Simulation summary

| Crystal | Symmetry | System | Functional | Remark | Result | experimental value |
|---|---|---|---|---|---|---|
| Tl2ZnSe4 | I-42m | - | r²SCAN | - | hole mass (harmonic mean over directions) 0.148 m_e | - |
| LiCuGa2Se4 | I-42m | -0.5% uniaxial strain along [100] | PET-OMAD-S (machine-learned potential) | - | volume 22.0 Å³/atom | - |
| CrTa5 | C2/m | uniaxial strain ∥ [001]: +1% | PET-OMat-S (machine-learned potential) | - | energy relative to the unstrained cell 0.624 meV/atom; uniaxial stress, positive in tension 1.191 GPa | - |
| Al3InN3As | R3m | biaxially strained by +1.5% in the (0001) plane | PBEsol | - | volume 14.4 Å³/atom | - |
| MoTi3CN | Imm2 | - | PBEsol | - | phonon-limited resistivity at 300 K 35.8 μΩ cm | - |
| Zn3CdS3Te | Cm | uniaxial strain ∥ [100]: +3% | HSE06 | - | theoretical band gap 1.07 eV | - |
| CuPd5 | P4/mmm | - | PBEsol | - | volume 14.0 Å³/atom | - |
| Ti3NbIn2 | P4/mmm | at 10 GPa | PBEsol | - | lowest optical phonon at the zone centre (negative if imaginary) 102.8 cm⁻¹ | - |
| Al5PSb4 | R3m | - | PET-OMAD-S+D3(BJ) (machine-learned potential) | - | shear modulus (Hill average) 28.60 GPa; Young's modulus (Hill average) 73.87 GPa; elastic constant C11 101.3 GPa; elastic constant C12 38.91 GPa; elastic constant C13 34.49 GPa; elastic constant C33 113.8 GPa | - |
| Co2Si2Ge | P-3m1 | - | HSE12 | - | theoretical band gap 0.00 eV | - |
| In4N3As | P3m1 | - | HSE06 | - | volume 18.1 Å³/atom | - |
| YTaO4 (yttrium tantalate) | I41/amd | - | r²SCAN | - | energy of formation -3.46 eV/atom | YTaO4 (M' monoclinic, P2/c): formation enthalpy = -2067 kJ/mol (powder, 298 K, oxide melt solution calorimetry with literature oxide enthalpies) |
| LiFeTi2O6 | R3 | - | vdW-DF-cx+U | not the ground state | hole mass (harmonic mean over directions) 1.754 m_e; largest spin moment on one atom 4.278 μB | - |
| chalcopyrite CuInS2 | I-42d | at 4.5 GPa | HSE06 | - | theoretical band gap 1.36 eV | CuInS2 (chalcopyrite, I-42d) at ambient pressure: band gap = 1.53 eV |
| ScSbO4 | Cmmm | - | LDA | - | energy of formation -2.51 eV/atom | - |
| Ga3Al4N7 | R3m | - | r²SCAN | - | energy of formation -1.19 eV/atom | - |
| AlZr2 | I4/mcm | - | PBEsol | without LO-TO splitting | top optical phonon 383 cm-1 | - |
| TiAlC2 | P4/mmm | - | LDA | - | energy of formation -0.10 eV/atom | - |
| NiLaCa | Cmcm | - | vdW-DF-cx | - | volume 27.6 Å³/atom | - |
| Y2MnFe3Al4C2 | Fmmm | - | vdW-DF-cx | doubtful: it includes the strain energy of another functional's geometry | energy of formation -0.39 eV/atom | - |
| GaInZnSe2STe | P1 | - | PBEsol | doubtful | mean electronic relative permittivity 8.226; long-wavelength refractive index (mean over directions) 2.868 | - |
| PbCa2Br6 | C2/m | biaxially strained by +1.2% in the (001) plane | RS-DDH+SOC | - | theoretical smallest direct gap 4.639 eV | - |
| Au2K6IBr3 | C2 | - | PET-MAD-S 1.6+D3(BJ) (machine-learned potential) | without LO-TO splitting | top optical phonon 142 cm-1 | - |
| NbLaCa2O6 | R-3 | - | PBEsol | - | volume 14.2 Å³/atom | - |
| Ga5P4Sb | R3m | - | r²SCAN | - | theoretical smallest direct gap 0.235 eV | - |
| Ba4PdPt3Te4 | C2 | - | HISS | doubtful | theoretical band gap 0.64 eV | - |
| GaLiSSe | I212121 | - | r²SCANh | - | volume 21.5 Å³/atom | - |
| Ru3Ir | Pmm2 | - | MACE-MPA-0 (machine-learned potential) | - | energy of formation -0.04 eV/atom | - |
| Bi2CuRuO6 | R3 | - | PBEsol | not the ground state | bulk modulus 72 GPa | - |
| Ta5NbC6 | P-3m1 | - | PBEsol | - | theoretical band gap 0.00 eV | - |
| Pb2ZrTiO6 | Cm | -4.5% biaxial strain in the (010) plane, other dimensions held | HSE06 | without LO-TO splitting | top optical phonon 860 cm-1 | - |
| InGaSSe | P3m1 | +1.5% biaxial strain in the (0001) plane | r²SCAN+D3(BJ) | - | energy relative to the unstrained cell 3.508 meV/atom; mean in-plane stress, positive in tension 1.482 GPa | - |